BaFBr [P-6m2]
functional: GGA-PBEsol
V/N: 26.2 Å³/atom
experiment: BaFBr (P4/nmm): volume 25.20 Å³/atom (diffraction)

B19 MoIr [Pmma], -1% biaxial strain in the (001) plane
functional: r²SCAN
density of states within about 0.2 eV of the Fermi energy: 0.663 states/eV per atom
⟨v_F⟩: 5.831 10⁵ m/s
E_strain: 6.609 meV atom⁻¹
average in-plane stress (tensile positive): -7.419 GPa